DFT results

According to r²SCAN, Y2NiIr (space group Fm-3m, No. 225) has a G of 43 GPa and a Young modulus of 114 GPa.

According to r²SCAN, the (10-1) facet of ScAg3Hg2 (space group P2_1/m, No. 11) has a γ_surf of 0.95 J/m².

At the r²SCAN level, Zr(TeO3)2 (space group P2_1/c, No. 14) shows a static k value of 16.8.

According to r2SCAN+rVV10, the (110) facet of TbYSb2 (space group P4/mmm, No. 123) has a work function of 4.16 eV.

At the HSEsol level, LiMgInTe3 (space group P1, No. 1) shows a formation energy from the elements of -0.81 eV atom⁻¹.

According to r2SCAN+rVV10, Sc3Zr6GaGe7Te (space group Pmmn, No. 59) has an atomic volume of 19.4 Å3/atom.

According to r²SCAN, Ta3Al3C (space group Fd-3m) has a crystallographic density D_x of 10.45 g/cc, a decomposition energy (negative if stable) of 49 meV per atom, a cohesive energy E_c of 6.50 eV atom⁻¹ and a density of states at the Fermi level of 0.39 per eV per atom.

At the HSE level, Sr3Sn2Se5 (space group C2/m, No. 12) shows a calculated direct band gap of 2.25 eV and a calculated fundamental gap including spin–orbit effects of 2.11 eV.

According to r²SCAN, the (101) facet of KNa3SiO4 (space group P-1, No. 2) has a γ_surf of 0.50 J/m².

According to r²SCAN, HfHgAl (space group P2/m) has an atomic volume of 20.0 Å3/atom.

At the r²SCAN level, the (110) surface of ScNiAl (space group Cmcm) (no spin) shows a work function of 3.54 eV.

At the r²SCAN level, Li2Hf3N4 (space group R-3m) shows an atomic volume of 10.6 Å3/atom.

According to r²SCAN, Sc16Ni3Pd5 (space group R3m, No. 160) has a bulk modulus K of 92 GPa.

As measured, RbHgF3 (Pm-3m) has a volume of 17.86 Å³/atom (diffraction). According to r2SCAN+rVV10, RbHgF3 (space group Pnma, No. 62) has an atomic volume of 17.9 Å3/atom.

According to r²SCAN, the (120) facet of tetragonal Nb3Si has a γ_surf of 2.45 J/m².

According to r²SCAN, Bi2Zr5O13 (space group P21/c) has a calculated bandgap of 2.94 eV.